Calculated properties

According to HSE06+D3, chalcopyrite LiInTe2 (I-42d, No. 122) has a calculated bandgap energy of 2.47 eV. Experiment gives it a band gap of 1.46 eV (chalcopyrite).
According to PBE0, CsB3O5 (P212121) (on the r2SCAN structure) has a calculated bandgap energy of 7.98 eV. In experiments on CsB3O5 (P212121), the optical gap is 7.42 eV (absorption edge).
According to r²SCAN0, ThOS (P4/nmm) (on the r2SCAN structure) has a calculated bandgap energy of 3.03 eV. Experiment gives ThOS (P4/nmm) an optical gap of 2.22 eV (at an unstated temperature, by optical absorption, on a single crystal).
At the r²SCAN0 level, BiCu3O2(SeO3)2Cl (Pmmn) shows a calculated bandgap energy of 4.69 eV.
According to DFT-LDA, chalcopyrite CdSnAs2 (I-42d, No. 122) has a calculated bandgap energy of 0.00 eV. In experiments on CdSnAs2 (I-42d), the band gap is 0.26 eV (chalcopyrite).
According to G0W0 from r²SCAN, Dy2O3 (Ia-3, No. 206) (with r2SCAN cell and atomic positions) (remark: 4f levels left out) has a calculated bandgap energy of 6.07 eV. Experiment gives it a band gap of 5.0 eV.
At the vdW-DF2 level, CsBi3Se5 (Pnma, No. 62) shows a calculated bandgap energy of 0.93 eV.
At the LC-ωPBE level, TlBiS2 (R-3m, No. 166) (cell and ions relaxed in r2SCAN+rVV10) shows a calculated bandgap energy of 4.72 eV. Experimentally, it has a band gap of 0.4 eV.
At the r²SCAN+rVV10 level, KOH (P21/c, No. 14) shows a calculated bandgap energy of 4.60 eV.
At the BLYP level, double perovskite Sr2YTaO6 shows a calculated bandgap energy of 3.86 eV. Experimentally, Sr2YTaO6 (P21/c) has an optical gap of 4.7 eV (at room temperature, from the onset of optical absorption).
At the PBE0 level, BeI2 (I41/acd) (remark: it relaxed far from the starting structure) shows a calculated bandgap energy of 5.94 eV.
At the HSE06+D3 level, TlCr5Se8 (C2/m) (remark: D3 may have made this false) shows a calculated bandgap energy of 0.78 eV.
According to PBE0, karrooite (MgTi2O5) (Cmcm) (on the r2SCAN structure) has a calculated bandgap energy of 5.24 eV. Experimentally, it has a band gap of 3.6 eV (298 K).
At the QSGW with the vertex level, cubic CsPbCl3 (cell and ions relaxed in r2SCAN+rVV10) shows a calculated bandgap energy of 4.06 eV.
According to HSE06+D3, Sb2O5 (C2/c, No. 15) has a calculated bandgap energy of 2.63 eV. When Sb2O5 (phase not stated) is measured, the band gap is 3.0 eV (anodic passive film on the metal).
According to an optimally tuned hybrid, CsDyZnTe3 (Cmcm, No. 63) (cell and ions relaxed in r2SCAN+rVV10) (remark: 4f levels left out) has a calculated bandgap energy of 2.61 eV. When it is measured, the band gap is 2.12 eV (orthorhombic, approximate).